Computed values

* rhombohedral In2GaAl2P5 [R3m, no. 160], (11-20) face, 6.0 Å film: GGA-PBEsol computed energy band gap 0.62 eV
* InGaN2 [P3m1], (11-20) surface, 6.7 Å film: HSE06@PBE computed energy band gap 1.79 eV [expt.: In0.5Ga0.5N (alloy, wurtzite, P63mc): band gap 1.75 eV (film, 295 K, optical absorption)]
* monoclinic zirconium titanate [Pc, no. 7], (010) face, 9.9 Å film: GGA-PBEsol computed energy band gap 3.61 eV [expt.: bulk ZrTiO4 (alloy, Pbcn): band gap 3.65 eV (diffuse reflectance at room temperature)]
* In2BiTe3, (10-10) film, about 8 Å thick ({211} on the underlying cubic axes), with Ga for the outermost In: GGA-PBEsol computed energy band gap 0.00 eV
* rhombohedral GeSb2SeTe3 [R3m, no. 160]: DFT-LDA (remark: doubtful: the gap is so narrow that the bands may be crossed or inverted) computed energy band gap 0.14 eV
* As2Sb2Br3Cl3I6, sheet: GGA-PBE computed energy band gap 2.66 eV
* orthorhombic Mo2Se3Te [Pmc2_1, no. 26]: GGA-PBE computed energy band gap 0.67 eV [expt.: Mo2Se3Te (alloy, P63/mmc): optical gap 1.42 eV (1 layer, photoluminescence peak)]
* monoclinic RuPtNi2Si4 [Pm, no. 6]: DFT-LDA computed energy band gap 0.00 eV